Computed values

compound  space group  system  functional  remark  result  experiment
WCr3  Fm-3m  neutral O interstitial, 32-atom cell, W-rich  DFT-HSE06  doubtful: it includes the strain energy of another functional's geometry  formation enthalpy -0.44 eV  -
Ga4InZn3Ca2  P-4m2  neutral vacancy on the Ca sublattice, pure-element reservoirs, 30-atom supercell  DFT (LDA)  doubtful: it includes the strain energy of another functional's geometry  formation enthalpy 3.40 eV  -
W2Hf2C3Si  P63/mmc  -  DFT (LDA)  doubtful: it includes the strain energy of another functional's geometry  ΔEf -0.39 eV per atom  -
CaP  P-62m  As substituting for P (site 2 of 2), 1 in 36  DFT-HSE06  -  substitution energy 0.02 eV  -
MgSc4Al5  P4/mmm  (110) surface, 4.5 Å film  DFT-HSE06  -  density of states within about 0.2 eV of the Fermi energy 0.545 states/eV per atom  -
ordered Cd0.5Hg0.25Zn0.25S  P-4m2  Te atom occupying a S lattice site (next to 2 Cd and 2 Hg), sublattice concentration 1/16  RS-DDH  -  computed largest energy gap near the Fermi level 1.290 eV; computed energy gap between occupied and unoccupied states 1.290 eV  -
Ru6NbTi5  Immm  neutral vacancy on the Ti sublattice (site 2 of 3), pure-element reservoirs, 24-atom supercell  PET-MAD-S 1.6 (machine-learned potential)  -  formation enthalpy 3.26 eV  -
Ti2ZrTe6  P-31m  -  rev-vdW-DF2  -  density of states within about 0.2 eV of the Fermi energy 0.465 states/eV per atom  -
1T-SiTe2  P-3m1  Ru substituting for Si, 1 in 9  DFT-r2SCAN  doubtful: it includes the strain energy of another functional's geometry  substitution energy -1.25 eV  -
ordered Ga0.875Al0.125Te0.5Se0.5  P3m1  neutral vacancy on the Ga sublattice (site 3 of 7), pure-element reservoirs, 48-atom supercell  MACE-MPA-0+D3(BJ) (machine-learned potential)  -  formation enthalpy 1.62 eV  -
PtRh2MgB  P4/mmm  -  DFT (LDA)  -  density of states within about 0.4 eV of the Fermi energy 0.671 states/eV per atom  -
Nb5SrO8  P4/m  -  DFT-r2SCAN  -  unit-cell edge length a 6.566 Å; lattice parameter c 4.105 Å  -
BiNi4Hf4Sb3  Fmm2  -  PBEsol+DMFT  -  maximum long-time d-shell magnetic moment in the paramagnetic phase 0.043 μ_B; largest equal-time local magnetic moment of any d shell 1.038 μ_B; QP mass enhancement 1.065  -
MoTi5  P-1  (1 1 0) surface, film thickness 7.9 Å  DFT-HSE06  -  density of states within about 0.2 eV of the Fermi energy 0.851 states/eV per atom  -
BaSc2O4  I41/amd  Br substituting for O, 1 in 16  DFT-HSE06  -  computed largest energy gap near the Fermi level 3.308 eV; computed energy gap between occupied and unoccupied states 1.054 eV; total spin moment per cell 1 μ_B; largest atomic spin magnetic moment 0.183 μ_B  -
Fe4MoHf5  P4/mmm  (1 1 0) surface, film thickness 6.6 Å  DFT-HSE06  -  E_vac − EF 4.48 eV  -
Cu2CoTi3S8  R-3m  As substituting for S (next to 1 Cu and 3 Ti), 1 in 16  MACE-MPA-0 (machine-learned potential)  -  substitution energy 1.59 eV  -
Mo3NbSe6Te2  P3m1  neutral vacancy on the Te sublattice (site 2 of 2), supercell of 36 atoms  r2SCAN+rVV10  -  density of states within about 0.4 eV of the Fermi energy 0.261 states/eV per atom  -
PtNbGe  P21/m  (0 1 0) surface, film thickness 7.8 Å  DFT-PBEsol  -  surface energy 2.07 J m⁻²  -
NiFeCaSi2  I-4m2  Mo atom occupying a Fe lattice site, sublattice concentration 1/5  PET-OMat-S (machine-learned potential)  -  substitution energy 0.76 eV  -
Fe4RhNi3  Pmma  Pt substituting for Ni (site 3 of 3), 1 in 12  DFT-PBEsol  -  density of states within about 0.4 eV of the Fermi energy 1.133 states/eV per atom; spin polarization near EF -10.59 %; total spin moment per cell 50.45 μ_B; largest atomic spin magnetic moment 2.677 μ_B  -
PbCsCl2Br  Cmmm  -  BEEF-vdW  -  computed largest energy gap near the Fermi level 2.324 eV; computed energy gap between occupied and unoccupied states 2.324 eV  PbCsCl2Br (alloy, Pnma): band gap 2.88 eV
TiLiSi2O6  C2/c  (0 0 1) surface, film thickness 9.9 Å  r2SCAN+D3(BJ)  -  electron affinity 4.83 eV  -
AlRuBa2O6  R-3m  neutral vacancy on the Al sublattice (site 1 of 2), supercell of 40 atoms  DFT-PBEsol  not the ground state  total spin moment per cell 8.987 μ_B; largest atomic spin magnetic moment 1.470 μ_B  -